DFT results

crystal, symmetry, functional, result, experiment
MgCd2ZnTe4, Cm, PBEsol, density 5.277 g/cm³; mean distance to the nearest neighbour 2.720 Å; lattice constant a 16.70 Å; lattice constant b 4.497 Å; lattice constant c 7.820 Å; β of the conventional cell 117.9 °, -
brizziite (NaSbO3), -, PBEsol, density 4.863 g/cm³; mean distance to the nearest neighbour 2.063 Å; lattice constant a 5.335 Å; lattice constant c 16.02 Å; mean distance from the Sb site to its 6 nearest neighbours 2.014 Å, "density = 4.95 g/cm³ (brizziite, calculated from X-ray cell), a = 5.301, c = 15.932 Å (X-ray diffraction)"
Zn3O2Te, Imm2, PBE, density 5.943 g/cm³; mean distance to the nearest neighbour 2.123 Å; lattice constant a 3.631 Å; lattice constant b 10.92 Å; lattice constant c 5.012 Å; mean distance from the Te site to its 4 nearest neighbours 2.639 Å, -
W2MoHfS8, P3m1, PBE+D3(BJ), density 6.813 g/cm³; mean distance to the nearest neighbour 2.440 Å; lattice constant a 3.236 Å; lattice constant c 24.15 Å; mean distance from the Hf site to its 6 nearest neighbours 2.491 Å, -